First-principles data

When Zn$_4$S$_2$SeTe (P3m1) is calculated with PET-OMat-S (machine-learned potential) (remark: without LO-TO splitting), the maximum zone-center phonon frequency (no LO-TO splitting) is 311 cm⁻¹. Measurements on WSSe (P3m1) find a highest zone-centre phonon of 422 cm⁻¹ (film, 1 layer, 10 K, Raman). We ran PBE+D3(BJ) on 2H-WSSe (biaxial ε$_∥$ = +2%, (0001) plane) (remark: without LO-TO splitting) and found that its maximum zone-center phonon frequency (no LO-TO splitting) is 408 cm⁻¹. When hcp elemental silver (P6$_3$/mmc) (biaxial ε$_∥$ = +1.5%, (0001) plane) is calculated with PET-OMat-S (machine-learned potential) (remark: without LO-TO splitting), the maximum zone-center phonon frequency (no LO-TO splitting) is 160 cm⁻¹. When Ta$_3$Nb$_2$Ru$_5$ (P2/m) is calculated with PET-OMat-S (machine-learned potential) (remark: without LO-TO splitting), the maximum zone-center phonon frequency (no LO-TO splitting) is 231 cm⁻¹.